Q: What does PBEsol give for tetragonal ScAg₅As [P4/mmm]?
A: The single-crystal elastic constant C33 is 113.9 GPa, the single-crystal elastic constant C44 is 30.62 GPa, the isotropic Poisson ratio (VRH) is 0.388, the polycrystalline longitudinal sound velocity is 3.869 km/s, the polycrystalline transverse sound velocity is 1.653 km/s and the Debye temperature derived from elastic moduli is 209.8 K.

Task: estimate the PBEsol result for trigonal FeCu₃C₆N₆ [P3̄1m] ((112̄0)-plane biaxial strain: -1.5%, cell clamped out of plane).
Answer: average nearest-neighbor distance ⟨d_NN⟩ 1.324 angstrom, shortest bond length from Fe to its first coordination sphere 1.837 angstrom and distance from iron to the furthest atom in its first coordination sphere 1.840 angstrom

Q: What does GW (G₀W₀@r2SCAN) give for rhombohedral Ba₂SrTa₂O₈ [R3̄m] (keeping the Ba₂SrV₂O₈ lattice)?
A: The calculated E_gap is 6.28 eV.

As measured, unstrained ZnSiP2 (I-42d) has an electron mass of 0.11 m_e.
Q: What does HSE06 give for chalcopyrite ZnSiP2 [I-42d] (-0.8% biaxial strain in the (110) plane)?
A: The CBM effective mass is 0.33 m₀.

Task: estimate the r2SCAN result for monoclinic Mg₂Zn₅STe₆ [Cm].
Answer: calculated minimum direct band gap 1.654 eV

Task: estimate the PBEsol+DMFT result for tetragonal Fe₄CoPdMn₂ [I4/mmm].
Answer: largest local d moment surviving at long times in the paramagnet 1.108 μB, instantaneous d-shell moment (maximum over sites) 2.224 μB and quasiparticle mass enhancement 1/Z 2.383

Q: What does PBEsol give for tetragonal ZrMnRh₂ [P4/mmm]?
A: The magnetic moment per atom is 0.00 Bohr magnetons per atom.

Task: estimate the r2SCAN result for tetragonal La₂MnPt₃As₄ [P4̄m2] (opposite spins on successive (001) layers).
Answer: calculated E_gap 0.00 eV

Task: estimate the rVV10 result for triclinic C₈H₂₂N₂O₂₀ [P1̄].
Answer: distance from carbon to the furthest atom in its first coordination sphere 1.311 angstrom

Q: What does GFN1-xTB (tight binding) give for monoclinic SnGeSi₄N₈ [Pm]?
A: The B_0 is 142 GPa.

Q: What does OFR2 give for SrSn2 [C2/m]?
A: The mean atomic volume is 32.0 Å^3/atom.

Task: estimate the optB88-vdW result for monoclinic ZrTaW₂C₄ [C2/m] (P = 1.5 GPa).
Answer: DOS within ~0.2 eV of E_F 0.245 states/eV per atom

Q: What does PET-OMAD-S+D3(BJ) (machine-learned potential) give for CH3F2NOS [P-1] (remark: without LO-TO splitting)?
A: The ω_max(Γ) is 3051 cm⁻¹.

Q: What does PET-OMat-S (machine-learned potential) give for Rh2Ni3 [I4/mmm]?
A: The mean atomic volume is 12.2 Å^3/atom.

Task: estimate the HSE06+D3 result for Hf2PtSe3Te3 [Cm] (-0.8% uniaxial strain along [100]).
Answer: calculated minimum direct band gap 0.846 eV, energy relative to the unstrained structure 0.166 meV atom⁻¹ and σ (uniaxial, tension positive) -0.198 GPa

Q: What does SevenNet-0 (machine-learned potential) give for tetragonal BaCd₄GeSi₂ [P4/mmm]?
A: The mean atomic volume is 24.1 Å^3/atom.

Q: What does r2SCAN give for Zr2TiWN4 [C2/m]?
A: The enthalpy of formation is -1.48 eV/atom.

Experiment gives unstrained Ba2LaRuO6 (P-1) an ordered moment of 1.96 μB (powder, for Ru, neutron diffraction).
Q: What does MGGAC give for rhombohedral Ba₂LaRuO₆ [R3̄] (uniaxial strain ∥ [0001]: +3%, transverse dimensions constant)?
A: The maximum spin magnetic moment on a single atom is 2.250 μB.

Task: estimate the HSE12s result for rhombohedral Al₅NPAs₃ [R3m].
Answer: calculated E_gap 0.58 eV

Q: What does HSE06 give for cubic CaO₂ (calcium peroxide) [Fm3̄m] (remark: doubtful: it includes the strain energy of another functional's geometry)?
A: The structural energy difference relative to the I4/mmm form is 1206 meV atom⁻¹.

Q: What does r2SCAN give for CrCo4Al3 [P4/mmm]?
A: The theoretical density is 6.717 g cm⁻³, the average nearest-neighbor distance ⟨d_NN⟩ is 2.449 angstrom, the a-axis length is 2.824 angstrom, the lattice constant c is 11.43 angstrom and the mean Cr-site bond distance (CN = 8) is 2.440 angstrom.

Q: What does PBEsol give for monoclinic Ti₆C₃N₂ [C2/m] (-3% (010) biaxial strain)?
A: The mean atomic volume is 10.1 Å^3/atom.

Experimentally, unstrained Ar (solid, Fm-3m) has an electron mass of 0.45 m_e (from Wannier series of CH3I impurity, impurity exciton spectra).
Q: What does HSE06+D3 give for fcc argon (-0.8% (111) biaxial strain)?
A: The CBM effective mass is 0.60 m₀.

Task: estimate the PBEsol result for tetragonal CoRu₂Ni [P4/mmm] (remark: doubtful).
Answer: magnetocrystalline anisotropy energy E_MCA (positive favors an easy axis) -0.020 meV atom⁻¹ and E_MCA/V (easy axis positive) -0.265 MJ/m³

Task: estimate the HSE06 result for triclinic Cu₄In₂Al₂S₆TeSe [P1] (P = 2 GPa).
Answer: distance from sulfur to the furthest atom in its first coordination sphere 2.484 angstrom and volume strain ε_V -2.816 %

Task: estimate the MACE-MPA-0 (machine-learned potential) result for orthorhombic LuGeSi [Cmcm] (keeping the YGeSi lattice).
Answer: G_VRH 45.36 GPa, Hill Young's modulus E_H 108.4 GPa, isotropic Poisson ratio (VRH) 0.195, polycrystalline longitudinal sound velocity 4.043 km/s, polycrystalline transverse sound velocity 2.490 km/s and Debye temperature derived from elastic moduli 297.1 K

Q: What does PBEsol give for MgLaNi2P2 [P-3m1]?
A: The a-axis length is 3.962 angstrom, the lattice constant c is 6.878 angstrom, the theoretical density is 6.085 g cm⁻³ and the average nearest-neighbor distance ⟨d_NN⟩ is 2.469 angstrom.

Q: What does r2SCAN+D3(BJ) give for C6H8N2O2 [P21/c] (+2.4% biaxial strain in the (001) plane)?
A: The distance from nitrogen to the furthest atom in its first coordination sphere is 1.372 angstrom.

Task: estimate the WC result for monoclinic MnPd₂Ni₆ [C2/m].
Answer: magnetic moment per atom 0.88 Bohr magnetons per atom

Q: What does PBEsol give for orthorhombic AlBiS [Cmc2₁] (-1% (001) biaxial strain)?
A: The DOS within ~0.2 eV of E_F is 0.124 states/eV per atom and the average in-plane normal stress (+ tensile, − compressive) is -0.924 GPa.

Q: What does PBEsol give for MgRu2CoC [P4/mmm]?
A: The mean atomic volume is 12.0 Å^3/atom.

Q: What does r2SCAN give for CoPt2Ni3Si6 [P4mm] (-0.5% uniaxial strain along [110])?
A: The a-axis length is 3.239 angstrom, the lattice constant c is 14.25 angstrom, the theoretical density is 8.812 g cm⁻³, the average nearest-neighbor distance ⟨d_NN⟩ is 2.320 angstrom, the shortest bond length from Co to its first coordination sphere is 2.222 angstrom and the distance from cobalt to the furthest atom in its first coordination sphere is 2.452 angstrom.